With SevenNet-0 (machine-learned potential), we obtain for Hf2CrNi in P4/mmm a bulk modulus of 158 GPa. With HSE06+D3, we obtain for fcc Rn (started as R-3m) a calculated E_gap of 6.1 eV. Calculations on cubic PbCsBr₃ (-0.5% uniaxial strain along [110]) with r2SCAN meta-GGA yield a crystal density of 4.591 g/cm3, a mean nearest-neighbour distance of 3.213 Å, a minimum distance from Cs to its nearest neighbors of 4.182 Å, a first-shell Cs bond distance (max.) of 4.218 Å and a strain averaged over the two transverse directions of 0.188 %. As measured, unstrained PbCsBr3 (orthorhombic, Pnma) has a density of 4.86 g/cm³. Calculations on Pt₇Zr in Fm3̄m with PET-OMAD-S (machine-learned potential) yield a volume of 15 Å3/atom. With GAM, we obtain for CsRbIrCl4Br2 in I-4m2 (+2.4% biaxial strain in the (001) plane) a magnetization M of 0.1 μ_B/atom. With DFT (PBEsol), we obtain for Al₂SbBi in R3̄m a volume of 24 Å3/atom. With MACE-MPA-0 (machine-learned potential), we obtain for SnZrSe3Te in Pm (remark: doubtful: it includes the strain energy of another functional's geometry) a ΔHf of -0.7 eV per atom. Calculations on Sn₄InNi₂Au in P3̄m1 (+1% biaxial strain in the (11-20) plane) with HSE12 yield a density of states within about 0.2 eV of the Fermi energy of 0.340 states/eV per atom, an energy relative to the unstrained structure of 2.232 meV/atom and an avg. in-plane stress (+ = tension) of 1.613 GPa. With rVV10, we obtain for CH₅NS₂ in Pc (at 4 GPa) a volume of 11 Å3/atom. Calculations on Be₂CsI₅ in C2 with SCAN yield a volume of 38 Å3/atom. With r2SCAN+D3(BJ), we obtain for C₁₂H₁₂N₂Te₂ in P1̄ (at 4 GPa) a volume of 9 Å3/atom. Experimentally, C12H12N2Te2 (P-1) at ambient pressure has a volume of 11.63 Å³/atom (93 K, diffraction). With r2SCAN meta-GGA, we obtain for Fr2PdH4 in I4/mmm a VRH shear modulus G of 4.57 GPa, an aggregate Young's modulus Y (VRH) of 12.17 GPa, a c11 of 14.61 GPa, a c12 of 9.36 GPa and a c13 of 9.37 GPa. With r2SCAN+D3(BJ), we obtain for Ga4TeSe3 in Cm (+2.4% uniaxial strain along [010]) a hole effective mass mh* harmonically averaged over directions of 0.290 mₑ, an energy relative to the unstrained structure of 3.717 meV/atom and a uniaxial stress (tension positive) of 1.921 GPa. Calculations on W₂TiHfSi₂ in Amm2 with MACE-MPA-0 (machine-learned potential) yield a volume of 16 Å3/atom. With r2SCAN meta-GGA, we obtain for Ag5Pt2 in I4/mmm a bulk modulus of 135 GPa. With HSE06 hybrid DFT, we obtain for ZnMg₅ in Pmma a ΔHf of 0.0 eV per atom.